{"formula": "monoclinic GeO4Ti", "sg": "P2/c, #13", "case": "using the GeSiO4 cell parameters", "xc": "HSE", "calculated band gap [eV]": 4.35}
{"formula": "cubic CdCuSi", "sg": "F-43m, #216", "xc": "HSE", "calculated band gap [eV]": 0.00}
{"formula": "orthorhombic germanium monosulfide", "case": "strained +4.5% in shear between [010] and [100]", "xc": "BEEF-vdW", "calculated band gap [eV]": 1.44, "experimental value": "unstrained GeS (orthorhombic, Pnma): band gap 1.74 eV (4.2 K)"}
{"formula": "rhombohedral MgPb4S5", "sg": "R-3m, #166", "case": "under an applied pressure of 2 GPa", "xc": "AM05", "remark": "doubtful: the gap is so narrow that the bands may be crossed or inverted", "calculated band gap [eV]": 0.11}
{"formula": "tetragonal AgCdCuSiTe4", "sg": "I-4, #82", "case": "-1% equibiaxial strain in (110)", "xc": "CAM-B3LYP+SOC", "calculated band gap [eV]": 3.26}
{"formula": "tetragonal CaLaNi", "sg": "I4mm, #107", "xc": "LDA (VWN)", "calculated band gap [eV]": 0.00}
{"formula": "tetragonal HfMoTa2", "sg": "P4/mmm, #123", "case": "using the TiTa2Mo cell parameters", "xc": "GGA-PBEsol", "calculated band gap [eV]": 0.00}
{"formula": "2H-niobium disulfide", "case": "-1.2% equibiaxial strain in (0001)", "xc": "LDA", "calculated band gap [eV]": 0.00, "experimental value": "unstrained NbS2 (P63/mmc): band gap 0 eV (a metal, no gap)"}
{"formula": "Mg5SSe4", "sg": "Immm", "case": "at 8 GPa", "xc": "DD-RSH-CAM", "calculated band gap [eV]": 3.27}
{"formula": "monoclinic CdHgSeTe", "sg": "Pm, #6", "case": "ε_[001] = +1.6%, uniaxial", "xc": "r²SCAN", "remark": "doubtful: the gap is so narrow that the bands may be crossed or inverted", "calculated band gap [eV]": 0.09}
{"formula": "AlSiTe3", "sg": "C2/m", "case": "+1.5% biaxial strain in the (001) plane", "xc": "HSE", "calculated band gap [eV]": 1.67}
{"formula": "tetragonal As4GeMg2Si", "sg": "I-4, #82", "xc": "r²SCAN", "calculated band gap [eV]": 1.46}